Al substituting for Ge (site 1 of 3) in GeC [C2] (1 in 15) was studied in GGA-PBE, where its density of states within about 0.4 eV of the Fermi energy equals 0.250 states/eV per atom.
CuO (copper monoxide) [No. 186] was studied in revPBE+D3(BJ), where its density of states within about 0.4 eV of the Fermi energy equals 1.054 states/eV per atom.
The (010) surface of CdP2 [Pna21] (5.5 Å film) was studied in r²SCAN, where its avg. NN distance r_NN equals 2.321 angstrom, its vertical distance between the film's topmost and bottommost nuclei equals 3.916 angstrom and its smallest interatomic separation equals 2.196 angstrom.
A neutral H interstitial in RhO2 (rhodium(IV) oxide) [No. 136] (supercell size: 24 atoms, chemical potential limit: O-rich) was studied in GGA-PBE (remark: doubtful: it includes the strain energy of another functional's geometry), where its energy of formation equals -0.6 eV.
Within DFT-LDA, a Ge dopant on a P site in cubic titanium diphosphate [No. 205] (1 of 8 replaced) (remark: doubtful: it includes the strain energy of another functional's geometry) is found to have a substitution energy of 4.4 eV.
In6P3AsSb2 [No. 156] was studied in GGA-PBE, where its lattice parameter along the a axis equals 4.396 angstrom and its c lattice constant equals 21.64 angstrom.
Within PET-MAD-S 1.6 (machine-learned potential), a neutral missing Au atom (8-fold site) in La2Pd5Au5 [No. 164] (36-atom supercell, referenced to the pure elements) is found to have an energy of formation of 0.6 eV.
Within DFT-LDA, rock-salt HfC [Fm-3m] is found to have a density of states within about 0.2 eV of the Fermi energy of 0.146 states/eV per atom.
A (100) slab of MoGaAs [No. 107] (4.9 Å thick) was studied in MACE-MPA-0 (machine-learned potential), where its E_surf equals 1.2 J/m².
Within r2SCAN+D4, a two-dimensional crystal of In4Se3S [No. 31] (layer count 2) is found to have a conduction-band effective mass of 0.19 m_e.
A (11-20) slab of Nb3VC2N2 [No. 187] (7.3 Å thick) was studied in GGA-PBE, where its E_surf equals 1.6 J/m².
Within PBE0, NaCl-type rubidium hydride is found to have a theoretical band gap E_g of 4.2 eV. When it is measured, the optical gap is 4.91 eV (at an unstated temperature, by optical transmission).